Calculated properties

CHGNet 0.3.0 (machine-learned potential) predicts that SiGe in P-6m2 (+2.4% biaxial strain in the (10-10) plane, other dimensions held) has an energy relative to the unstrained cell of 8.804 meV/atom and a mean in-plane stress, positive in tension of 2.554 GPa.
PET-OMat-S (machine-learned potential) predicts that SrTaTe3 in P63/mmc (remark: without LO-TO splitting) has a highest zone-center phonon of 166 cm⁻¹.
MACE-MPA-0 (machine-learned potential) gives Al3BSb2As2 in Pmm2 a lowest optical phonon at the zone centre (negative if imaginary) of 58.28 cm⁻¹.
PBE gives Cs2CrCl4 in I4/mmm (+2% biaxial strain in the (001) plane) a volume of 34 Å³ per atom.
r2SCAN+rVV10 gives wurtzite AlN in P63mc a volume of 10 Å³ per atom. In the lab, it shows a volume of 10.43 Å³/atom (diffraction).
vdW-DF-C09 gives CoPt2NiGe4 in Pm a volume of 15 Å³ per atom.
PBEsol gives Ge3Sn in P-4m2 an elastic Debye temperature of 290.9 K.
optB88-vdW gives Sc3PbC in Pm-3m (-1.5% biaxial strain in the (001) plane) a density of states within about 0.2 eV of the Fermi level of 0.517 states/eV per atom.
SevenNet-0 (machine-learned potential) predicts that MgSnO2 in P3m1 has a formation energy of -1.8 eV per atom.
GFN1-xTB (tight binding) gives 6H-SiC in P63mc a hole mass (harmonic mean over directions) of 0.925 m_e. In experiments on it, the hole mass is 1 m_e (6H).
SCAN predicts that RbSn2PCl6 in P4/mmm (-2.4% biaxial strain in the (100) plane) has a calculated band gap of 0.0 eV.
PBEsol predicts that Pd2CoNiTi2Si2 in Pm has a density of states within about 0.2 eV of the Fermi level of 0.671 states/eV per atom.
EAM (force field) gives Ti2W2NiCu3 in I4mm (remark: doubtful: it relaxed to a cell whose proportions differ from the given one's by over 8%) a volume of 14 Å³ per atom.
PBEsol gives AgCuO in Cmcm (remark: doubtful) a calculated band gap of 0.8 eV.
PET-MAD-S 1.6 (machine-learned potential) predicts that NiCu2Al in F-43m (at 3 GPa) has a lowest optical phonon at the zone centre (negative if imaginary) of 183.8 cm⁻¹.
MACE-MPA-0 (machine-learned potential) gives RuB2 in Pmmn a volume of 9 Å³ per atom. Experimentally, RuB2 (Pmmn) has a volume of 8.97 Å³/atom (diffraction).